DFT results

* In3GaAl2Sb6 in C222: SevenNet-l3i5 (machine-learned potential) shear modulus (VRH average) 14.79 GPa, polycrystalline Young's modulus (Hill) 39.23 GPa, polycrystalline Poisson's ratio ν (Hill average) 0.326, empirically estimated Vickers hardness 2.233 GPa, longitudinal sound velocity v_l (polycrystalline) 3.386 km/s, polycrystalline transverse sound velocity 1.720 km/s
* NiAs-type BeTe in P63/mmc, at 5 GPa: GFN1-xTB (tight binding) average volume per atom 17.0 A^3/atom
* Ga5InP4Sb2 in P3m1: PBEsol average volume per atom 23.7 A^3/atom
* ZrPd2In in P4/mmm, #123: MACE-MPA-0 (machine-learned potential) elastic stiffness coefficient c44 31.40 GPa, polycrystalline Poisson's ratio ν (Hill average) 0.395, longitudinal sound velocity v_l (polycrystalline) 3.285 km/s, polycrystalline transverse sound velocity 1.370 km/s, elastic-constant Debye temperature T_D 173.8 K; vs measured: ZrPd2In (Heusler, Fm-3m): Debye temperature 236 K (ceramic, calorimetric, specific heat)